{"formula": "NiYP", "sg": "P63/mmc", "xc": "DFT (r2SCAN)", "volume per atom [A^3/atom]": 16.9}
{"formula": "Fe2CoIr", "sg": "Fm-3m", "xc": "r2SCAN+rVV10", "volume per atom [A^3/atom]": 12.6}
{"formula": "BPN2F2", "sg": "P21", "xc": "optB86b-vdW", "volume per atom [A^3/atom]": 10.9}
{"formula": "CO2 phase I", "xc": "DFT (r2SCAN)", "volume per atom [A^3/atom]": 14.5, "experiment": "volume = 14.82 Å³/atom (150 K, diffraction)"}